Computed values

Formula & Symmetry & Case & experiment & Functional & Remark & Result \\
\hline
AlBNP & P3m1 & $\mathrm{Si_{B}}$ defect, 1 of 9 replaced & - & LDA & doubtful & net spin moment of the cell 0.001 μB; largest spin moment on one atom 0.000 μB \\
Ti$_3$C$_2$O & C2/m & vanadium at the titanium position (site 1 of 2), 1 of 18 replaced & - & r2SCAN+SOC & - & density of states within about 0.4 eV of the Fermi level 0.339 states/eV per atom \\
SnSiO4 & Cmmm & (010) surface, 12.9 Å film & - & PBEsol & - & calculated band gap 1.56 eV \\
platinum tetrafluoride (PtF$_4$) & I4$_1$md & - & PtF4 (Fdd2): formation enthalpy -681.2 kJ/mol (at 298 K, by solution calorimetry) & LDA & - & formation energy -1.47 eV per atom \\
Ru$_2$Co$_3$NiAl$_6$ & Pmmm & $\mathrm{V_{Al}}$[0] defect (next to 6 Al, 4 Co and 4 Ru), calculated in a cell of 24 atoms & - & r²SCAN & - & density of states within about 0.4 eV of the Fermi level 0.592 states/eV per atom \\
IrRhNi2Al4 & P4/mmm & (110) surface, 8.3 Å film & - & LDA & doubtful & density of states within about 0.2 eV of the Fermi level 0.457 states/eV per atom \\
Ti6Pt7Al16 & Fm-3m & Pd substituting for Pt (site 1 of 2), 1 in 7 & - & rev-vdW-DF2 & - & substitution energy 0.72 eV \\
Fe$_3$Al$_5$ & P4/mmm & - & - & PBEsol & - & density of states within about 0.4 eV of the Fermi level 0.776 states/eV per atom \\
LaScNiS$_3$(010) surface & P2$_1$/m & film thickness 5.6 Å & - & r²SCAN & - & surface energy 1.09 J/m² \\
SrPd$_2$Ge$_2$ & I4/mmm & $\mathrm{K_{Sr}}$ defect, 1 of 5 replaced & - & PBEsol & - & density of states within about 0.4 eV of the Fermi level 0.532 states/eV per atom \\
HfTiAsP & P6$_3$mc & $\mathrm{Se_{P}}$ defect, 1 of 8 replaced & - & r2SCAN-L & - & substitution energy 0.71 eV \\
VMo$_3$N$_4$ & P$\bar{6}$m2 & - & - & PET-OMAD-S (machine-learned potential) & - & bulk modulus 327 GPa \\
LaRhNiAl2 & P4/nmm & - & - & r²SCAN & - & density of states within about 0.2 eV of the Fermi level 0.581 states/eV per atom \\
HfZr$_2$Rh$_3$ & - & (001)-oriented slab, with a thickness of about 15 Å, orientation given in the ordered crystal's own axes & - & r²SCAN & - & work function 3.91 eV \\
β-copper tetraborate & - & $\mathrm{Si_{B}}$ defect (site 2 of 2), 1 of 16 replaced & - & DD-RSH-CAM & doubtful: the run may have ended in a false, metastable or unconverged electronic or spin state & calculated widest gap near the Fermi level 5.102 eV; calculated gap between filled and empty levels 0.717 eV \\
Sr$_2$ZnGa$_2$(010) surface & C2/m & film thickness 4.7 Å & - & PBEsol & - & density of states within about 0.2 eV of the Fermi level 0.640 states/eV per atom \\